Simulation summary

Ba5(O2)4(OH)2 [No. 5]
functional: r2SCAN
modulus of rigidity: 27 GPa
E: 70 GPa

LuMgBC2 [Cm]
functional: r2SCAN
modulus of rigidity: 53 GPa
E: 138 GPa

V3Cr2Al2C3 (vanadium chromium aluminum carbide) [No. 166]
functional: r2SCAN
modulus of rigidity: 123 GPa
E: 294 GPa

B20 CoSi [P213]
functional: r2SCAN
modulus of rigidity: 132.5 GPa
E: 337 GPa

intermetallic Mn2RuPd [No. 225]
functional: r2SCAN
modulus of rigidity: 48 GPa
E: 132 GPa

LuSF [No. 129]
functional: r2SCAN
modulus of rigidity: 65 GPa
E: 165 GPa

AcBiO3 (actinium bismuth oxide) [No. 129]
functional: r2SCAN+rVV10
modulus of rigidity: 35 GPa
E: 90 GPa

K4CaU3O12 (potassium calcium uranium oxide) [No. 229]
functional: r2SCAN
modulus of rigidity: 55 GPa
E: 141 GPa

CrV2N3 [R-3m]
functional: PBE
modulus of rigidity: 234 GPa
E: 561 GPa

RbTe (rubidium telluride) [No. 55]
functional: r2SCAN+rVV10
modulus of rigidity: 11 GPa
E: 27 GPa

intermetallic LuZr4Tl3 [No. 140]
functional: r2SCAN
modulus of rigidity: 47 GPa
E: 120 GPa

LiIr3 [P63/mmc]
functional: r2SCAN
modulus of rigidity: 80 GPa
E: 218 GPa

AgSrBiTe3 (silver strontium bismuth telluride) [No. 63]
functional: r2SCAN+rVV10
modulus of rigidity: 17 GPa
E: 45 GPa

PtGeSe [No. 29]
functional: r2SCAN
modulus of rigidity: 77 GPa
E: 194 GPa

intermetallic PrMgZn2 [No. 225]
functional: PBE
modulus of rigidity: 32 GPa
E: 80 GPa

Ba2YInSe5 (barium yttrium indium selenide) [No. 36]
functional: r2SCAN+rVV10
modulus of rigidity: 23 GPa
E: 58 GPa

intermetallic Hf2Pd2In [No. 127]
functional: PBE
modulus of rigidity: 52 GPa
E: 139 GPa

B2 PdAl [No. 221], nonmagnetic calculation
functional: PBE
modulus of rigidity: 52 GPa
E: 139 GPa

Ti2HgCBi2 [No. 194]
functional: r2SCAN
modulus of rigidity: 18 GPa
E: 47 GPa

EuBe2P2 (europium beryllium phosphide) [No. 164]
functional: r2SCAN
modulus of rigidity: 60.6 GPa
E: 146 GPa

YWB2 (yttrium tungsten boride) [No. 62]
functional: PBE
modulus of rigidity: 124.1 GPa
E: 305 GPa

chromium diboride [No. 194], nonmagnetic calculation
functional: r2SCAN
modulus of rigidity: 235 GPa
E: 550 GPa
expt.: CrB2 (P6/mmm): shear modulus 175 GPa (single crystal, 300 K, rectangular parallelepiped resonance), Young's modulus 540 GPa

ScNbSe2 (scandium niobium selenide) [No. 194], nonmagnetic calculation
functional: r2SCAN
modulus of rigidity: 68 GPa
E: 170 GPa

LuCoNi2B2 (lutetium cobalt nickel boride) [No. 191]
functional: r2SCAN
modulus of rigidity: 135 GPa
E: 336 GPa

Rh3AlC (rhodium aluminum carbide) [No. 221]
functional: r2SCAN
modulus of rigidity: 95 GPa
E: 253 GPa

half-Heusler ScNiSb [No. 216]
functional: r2SCAN+rVV10
modulus of rigidity: 76 GPa
E: 188 GPa

silver bismuth selenide [No. 156]
functional: r2SCAN+rVV10
modulus of rigidity: 10 GPa
E: 28.3 GPa

Ta2CoOsIr4 [P4/mmm]
functional: r2SCAN
modulus of rigidity: 182.3 GPa
E: 459 GPa

Cr6Re5C7 (chromium rhenium carbide) [No. 187]
functional: r2SCAN
modulus of rigidity: 237 GPa
E: 588 GPa

Ti5Nb4Ga [P4/mmm]
functional: PBE
modulus of rigidity: 19 GPa
E: 54 GPa

GdIr2Si (gadolinium iridium silicide) [No. 63]
functional: r2SCAN
modulus of rigidity: 70.3 GPa
E: 187 GPa

AlSiCN [No. 156]
functional: r2SCAN
modulus of rigidity: 157 GPa
E: 380 GPa